## AsVSe4 [P-6m2], on the lattice of SbVSe4
PBE+D3(BJ) results
calculated energy band gap: 0.00 eV

## monoclinic KH$_{2}$PO$_{3}$Te [Cm, monoclinic]
PBE0@PBE results
calculated energy band gap: 4.82 eV

## cubic lithium orthoantimonate [P$\bar{4}$3m, cubic]
GW (G0W0 from PBE) results
calculated energy band gap: 6.38 eV

## tetragonal Ba$_{2}$ZrSnO$_{6}$ [P4/mmm, tetragonal], -1.2% (110) biaxial strain
PBEsol results
calculated energy band gap: 3.49 eV
expt.: unstrained BaZr0.5Sn0.5O3 (alloy, Pm-3m): band gap = 4.2 eV (UV-vis diffuse reflectance at room temperature)

## monoclinic ordered SnS$_{1.25}$Se$_{0.75}$ [Cm, monoclinic], under uniaxial strain of -1.6% in the [100] direction
HSE06@PBE results
calculated energy band gap: 1.20 eV
expt.: unstrained SnS1.25Se0.75 (alloy, P-3m1): optical gap = 1.71 eV (300 K, piezoreflectance)

## CsRe2O6 [Fd-3m]
WC results
calculated energy band gap: 0.00 eV

## rhombohedral ordered Ge$_{0.25}$Sn$_{0.375}$Si$_{0.375}$ [R3m, rhombohedral], at 1.5 gigapascals
PBE+D3(BJ) results
calculated energy band gap: 0.00 eV

## hexagonal K$_{3}$Cl$_{2}$I [P$\bar{6}$m2, hexagonal], at 8 gigapascals
LDA results
calculated energy band gap: 3.10 eV

## rhombohedral ScGa$_{2}$AlO$_{6}$ [R$\bar{3}$, rhombohedral], 100% unlike-species pairs, R$\bar{3}$ ordering
LDA results
calculated energy band gap: 3.57 eV

## SnSe [Cmcm], -1.5% uniaxial strain along [100]
LDA (VWN) results
calculated energy band gap: 0.32 eV
expt.: unstrained SnSe (orthorhombic distorted rock salt): band gap = 0.9 eV (300 K, indirect)

## tetragonal ScGeSe$_{2}$I [I$\bar{4}$m2, tetragonal]
HSEsol results
calculated energy band gap: 1.27 eV

## Mg6SnZnSe8 [C2/m]
HSE06@PBE results
calculated energy band gap: 0.78 eV

## YAlO3 [R32], +1% biaxial strain in the (0001) plane
r2SCAN results
calculated energy band gap: 4.65 eV

## orthorhombic ordered InAs$_{0.25}$Sb$_{0.75}$ [Amm2, orthorhombic]
PBE results
calculated energy band gap: 0.00 eV

## sphalerite zinc telluride
GW (G0W0 from PBEsol) results
calculated energy band gap: 1.94 eV
expt.: band gap = 2.28 eV (cubic, 300 K, direct)

## monoclinic ordered Ba$_{0.5}$Sr$_{0.5}$Sb$_{2}$O$_{6}$ [P2/m, monoclinic], -2.25% biaxial (001) strain at constant perpendicular cell length
PBE results
calculated energy band gap: 3.17 eV

## tetragonal LaIrGe [I4$_{1}$md, tetragonal], under uniaxial strain of -1.6% in the [001] direction
PBEsol results
calculated energy band gap: 0.00 eV
expt.: unstrained LaIrGe (tI12 (LaPtSi), I41md): band gap = 0 eV (a metal, no gap)

## CuAu-ordered AlInAs2 [P-4m2], +1.6% uniaxial strain along [110]
PBEsol results
calculated energy band gap: 0.57 eV

## hexagonal lithium iodide [P6$_{3}$mc, hexagonal], -2.25% biaxial (0001) strain at constant perpendicular cell length
HSE03 results
calculated energy band gap: 5.38 eV
expt.: LiI (P63mc): optical gap = 6.12 eV (film, exciton spectrum)

## monoclinic ordered MgSn$_{0.5}$Ge$_{0.5}$O$_{3}$ [Cm, monoclinic], +1.6% (100) biaxial strain
PBEsol results
calculated energy band gap: 0.33 eV

## monoclinic InGa$_{3}$Al$_{2}$N$_{6}$ [Cm, monoclinic], -0.5% (001) biaxial strain
PBE results
calculated energy band gap: 1.70 eV

## rhombohedral ordered LiCd$_{0.5}$Zn$_{0.5}$P [R3m, rhombohedral], -1% (0001) biaxial strain
PBEsol results
calculated energy band gap: 1.00 eV

## orthorhombic ordered Zn$_{0.75}$Cd$_{0.25}$S$_{0.75}$Se$_{0.25}$ [Amm2, orthorhombic]
HSE06 results
calculated energy band gap: 2.09 eV

## orthorhombic lead(II) oxide [Pmn2$_{1}$, orthorhombic]
PBE0 results
calculated energy band gap: 3.26 eV
expt.: PbO (litharge (α, tetragonal), P4/nmm): band gap = 1.9 eV